Calculated properties

With PBE, we obtain for monoclinic MgAlInO4 (Cm, monoclinic) a density of 4.739 g/cm³, a mean nearest-neighbor separation of 1.960 Å and a mean interatomic distance between aluminum and its 5 nearest neighbouring atoms of 1.898 Å.
With HSE06@PBE, we obtain for the (0001) surface of alpha-Ga2O3 (R-3c) (9.0 Å film) an electron affinity of 3.6 eV. In experiments on Ga2O3 (C2/m), the electron affinity is 4 eV.
Calculations on trigonal Pb2MgBr6 (P-31m, trigonal) with PBEsol yield an ε_∞ (isotropic average) of 5.003 and a directionally averaged long-wavelength refractive index of 2.237.
Calculations on monoclinic Ge4Si (C2/m, monoclinic) with r2SCAN yield a cell parameter a of 13.18 Å, a b of 3.979 Å, a lattice parameter c of 9.730 Å and a β angle of the conventional unit cell of 119.6 deg.
Calculations on θ-aluminum oxide (C2/m, monoclinic) with HSE06@PBE yield a calculated max. energy gap near E_F of 6.291 eV and a calculated occupied-unoccupied gap of 6.291 eV. When it is measured, the band gap is 7.4 eV (θ).
With PBEsol, we obtain for B20 manganese monosilicide an electronic density of states near the Fermi level (within about 0.4 eV) of 0.763 states/eV per atom, a degree of spin polarisation around E_F of -20.66 % and a highest spin moment of any atom of 0.908 μ_B. In experiments on it, the ordered moment is 0.4 μB (B20, for Mn, approximate, low-temperature helical phase).
Calculations on orthorhombic WTaN2 (Pmm2, orthorhombic) with PBEsol yield a cell parameter a of 2.865 Å, a b of 2.892 Å, a lattice parameter c of 5.001 Å, a density of 15.74 g/cm³, a mean nearest-neighbor separation of 2.197 Å and a mean interatomic distance between nitrogen and its 6 nearest neighbouring atoms of 2.199 Å.
With LDA, we obtain for 3C-silicon carbide(110) (F-43m, cubic) (6.2 Å film, hydrogen-capped) a VBM depth below vacuum of 5.3 eV.
With PBE, we obtain for Co substituting for Si (site 2 of 5) in CSi5 (P3m1) (1 in 20) a substitution energy E_sub of 0.7 eV.
With PBE+D3(BJ), we obtain for orthorhombic chromium diiodide an average volume per atom of 31 Å³ per atom. In the lab, it shows a volume of 33.43 Å³/atom (diffraction).
With PBEsol, we obtain for the (001) surface of EuS (Fm-3m) (5.7 Å film) a surface energy per unit area of 0.6 J m⁻².
With PBEsol, we obtain for GeSiO4 (Cmmm) a formation energy from the elements of -2.2 eV atom⁻¹.
Calculations on orthorhombic gallium niobate(010) (Cmmm, orthorhombic) (6.7 Å film) with PET-OMat-S+D3(BJ) (machine-learned potential) yield a surface energy per unit area of 0.4 J m⁻².
Calculations on monoclinic SnGeSi10 (Cm, monoclinic) with PBE yield a calculated Vickers hardness (empirical relation) of 8.490 GPa, a speed of sound (longitudinal, polycrystalline) of 7.179 km/s, a transverse wave speed c_T in a polycrystalline solid of 4.326 km/s and a Debye temperature from elastic constants of 510.2 K.
Calculations on a (11-20) thin film of GaAlSbBi (about 9 Å thick (on the ordered crystal's own axes), with As for the outermost Bi) with r2SCAN yield a calculated lowest direct bandgap of 0.888 eV.
With optB88-vdW, we obtain for hexagonal BiSnCu2 (P-6m2, hexagonal) (remark: doubtful) an average Fermi velocity of 8.047 10⁵ m/s.
With PBEsol, we obtain for a neutral tantalum vacancy (V_{Ta}) in trigonal tantalum disilicide (P3212, trigonal) (27-atom cell, Ta-rich) a ΔE_f of 3.6 eV.
Calculations on trigonal Bi2Sb4Te5Se (P3m1, trigonal) with PBE+D4 yield an E_mix (ref. Bi6Te5Se and Sb6Te5Se, both P3m1) of 7.356 meV per atom.
Calculations on the (110) surface of Heusler MnNi2Sb (Fm-3m) (6.3 Å film) with PBEsol yield an electronic density of states near the Fermi level (within about 0.2 eV) of 0.709 states/eV per atom, a degree of spin polarisation around E_F of -13.84 % and a highest spin moment of any atom of 3.667 μ_B.
With PBE, we obtain for trigonal GaScN2 (P3m1, trigonal) a cell parameter a of 3.388 Å, a lattice parameter c of 5.303 Å, a density of 4.495 g/cm³, a mean nearest-neighbor separation of 2.005 Å and a mean interatomic distance between gallium and its 4 nearest neighbouring atoms of 2.019 Å.
With SevenNet-0 (machine-learned potential), we obtain for Na3Y3Se2S4 (P-1) an average volume per atom of 24 Å³ per atom.
With HSEsol, we obtain for Ge3Si7 (Cm) a calculated max. energy gap near E_F of 1.070 eV and a calculated occupied-unoccupied gap of 1.070 eV. Experimentally, Si0.70Ge0.30 (alloy, amorphous) has an optical gap of 1.5 eV (film, hydrogenated (a-Si1-xGex:H)).
Calculations on CrB-type strontium monosilicide(100) (4.8 Å film) with PBE yield a workfunction of 2.8 eV.
With PBEsol, we obtain for orthorhombic TiHfN(100) (Cmmm, orthorhombic) (13.9 Å film) a surface energy per unit area of 2.3 J m⁻².
With LDA, we obtain for a neutral Sb vacancy in Ga3PAsSb (P3m1) (24-atom cell) an electronic density of states near the Fermi level (within about 0.4 eV) of 0.124 states/eV per atom.
With PBE0, we obtain for a neutral tellurium vacancy (V_{Te}) (site 6 of 6) in monoclinic MoWSeTe3 (Cm, monoclinic) (24-atom cell) a calculated occupied-unoccupied gap of 0.000 eV.
With LDA, we obtain for Hg (P6/mmm) an electronic density of states near the Fermi level (within about 0.4 eV) of 0.256 states/eV per atom.
Calculations on Na4MgTe2BrCl (I4mm) with PBE (remark: doubtful) yield a lattice parameter c of 14.22 Å.
With HSE06@PBE, we obtain for tetragonal NaRbClI(110) (P4mm, tetragonal) (12.9 Å film) a calculated lowest direct bandgap of 4.871 eV.
With PBE, we obtain for trigonal Si2CGe(11-20) (P3m1, trigonal) (6.9 Å film) an electron affinity of 4.3 eV.
With revPBE, we obtain for orthorhombic MoTi(010) (Cmmm, orthorhombic) (11.6 Å film) an electronic density of states near the Fermi level (within about 0.2 eV) of 1.243 states/eV per atom.
With PBEsol, we obtain for neutral antisite iron on the phosphorus sublattice (Fe_{P}) in schreibersite (triiron phosphide) (32-atom cell) an electronic density of states near the Fermi level (within about 0.4 eV) of 1.042 states/eV per atom, a degree of spin polarisation around E_F of -13.35 %, a M_tot per cell of 40.13 μ_B and a highest spin moment of any atom of 2.083 μ_B.